DFT results

Zr2InC MAX phase
functional: HSEsol
elastic stiffness constant C33: 252 GPa
elastic stiffness constant C44: 86.1 GPa
elastic stiffness constant C66: 109 GPa

Ca2CuO3 (Immm)
functional: optB88-vdW
elastic stiffness constant C33: 264 GPa
elastic stiffness constant C44: 104 GPa
elastic stiffness constant C66: 38.8 GPa

tetragonal diiron arsenide (Fe2As) (P4/nmm)
functional: r2SCAN+D4
elastic stiffness constant C33: 205 GPa
elastic stiffness constant C44: 20.0 GPa
elastic stiffness constant C66: 54.0 GPa

orthorhombic caesium lead bromide
functional: rVV10
remark: it relaxed far from the starting structure
elastic stiffness constant C33: 15.7 GPa
elastic stiffness constant C44: 5.8 GPa
elastic stiffness constant C66: 7.6 GPa

fcc aluminium
functional: RPBE
elastic stiffness constant C33: 110 GPa
elastic stiffness constant C44: 32.2 GPa
elastic stiffness constant C66: 32.2 GPa
experimental value: C44 28 GPa (single crystal, 300 K)

ε-iron monosilicide (P213)
functional: revPBE
elastic stiffness constant C33: 372 GPa
elastic stiffness constant C44: 151 GPa
elastic stiffness constant C66: 151 GPa
experimental value: C44 139.2 GPa (single crystal, 6.5 K, ultrasonic pulse-echo)

gamma-trigermanium tetranitride
functional: BEEF-vdW
elastic stiffness constant C33: 339 GPa
elastic stiffness constant C44: 212 GPa
elastic stiffness constant C66: 212 GPa

rock-salt samarium(II) telluride (Fm-3m), valence configuration includes 4f
functional: revPBE
elastic stiffness constant C33: 84.3 GPa
elastic stiffness constant C44: 14.9 GPa
elastic stiffness constant C66: 14.9 GPa

CsCl-type TmCd (Pm-3m)
functional: HSE06+D3
elastic stiffness constant C33: 95.5 GPa
elastic stiffness constant C44: 62.9 GPa
elastic stiffness constant C66: 62.9 GPa

half-Heusler GdPdBi
functional: DFT-PBEsol
elastic stiffness constant C33: 141 GPa
elastic stiffness constant C44: 39.6 GPa
elastic stiffness constant C66: 39.6 GPa

monticellite (CaMgSiO4) (Pnma)
functional: B3LYP
elastic stiffness constant C33: 224 GPa
elastic stiffness constant C44: 58.9 GPa
elastic stiffness constant C66: 52.2 GPa

ferrous aluminate spinel
functional: DFT (r2SCAN)
elastic stiffness constant C33: 280 GPa

B1 columbium carbide
functional: rVV10
elastic stiffness constant C33: 625 GPa
elastic stiffness constant C44: 162 GPa
elastic stiffness constant C66: 162 GPa
experimental value: C44 150 GPa (rock salt, single crystal)

rock-salt EuSe (Fm-3m)
functional: HSE06+D3
elastic stiffness constant C33: 131 GPa
elastic stiffness constant C44: 22.9 GPa
elastic stiffness constant C66: 22.9 GPa
experimental value: C44 22.8 GPa (cubic, 77 K)

ordered chalcopyrite zinc tin diphosphide
functional: SCAN
elastic stiffness constant C33: 116 GPa
elastic stiffness constant C44: 56.8 GPa
elastic stiffness constant C66: 56.4 GPa

BiMn2O5 (Pbam)
functional: HSE06+D3
elastic stiffness constant C33: 308 GPa
elastic stiffness constant C44: 88.4 GPa
elastic stiffness constant C66: 75.9 GPa

CaTi2O4-type magnesium chromite
functional: HSEsol
elastic stiffness constant C33: 408 GPa
elastic stiffness constant C44: 142 GPa
elastic stiffness constant C66: 139 GPa

hexagonal vanadium diboride
functional: optB86b-vdW
elastic stiffness constant C33: 490 GPa
elastic stiffness constant C44: 228 GPa
elastic stiffness constant C66: 282 GPa

α-elemental chromium
functional: vdW-DF-cx
elastic stiffness constant C33: 491 GPa
elastic stiffness constant C44: 102 GPa
elastic stiffness constant C66: 102 GPa
experimental value: C44 100.8 GPa (bcc, single crystal, 298 K)

rock-salt lithium chloride
functional: r2SCAN+D4
elastic stiffness constant C33: 63.8 GPa
elastic stiffness constant C44: 28.0 GPa
elastic stiffness constant C66: 28.0 GPa
experimental value: C44 24.6 GPa (NaCl structure, single crystal, 298 K, adiabatic, ultrasonic)

hexagonal chromium gallium carbide (Cr2GaC) (P63/mmc)
functional: MS2
elastic stiffness constant C33: 290 GPa
elastic stiffness constant C44: 103 GPa
elastic stiffness constant C66: 78.7 GPa

1T-VSe2 (P-3m1)
functional: vdW-DF3-opt2
elastic stiffness constant C33: 45.6 GPa
elastic stiffness constant C44: 19.0 GPa
elastic stiffness constant C66: 54.9 GPa

LaB6 (Pm-3m)
functional: LAK
elastic stiffness constant C33: 486 GPa
elastic stiffness constant C44: 94.5 GPa
elastic stiffness constant C66: 94.5 GPa
experimental value: C44 90.1 GPa (single crystal, 300 K, sound velocity)

rock-salt CaTe (Fm-3m)
functional: OFR2
elastic stiffness constant C33: 96.1 GPa
elastic stiffness constant C44: 20.1 GPa
elastic stiffness constant C66: 20.1 GPa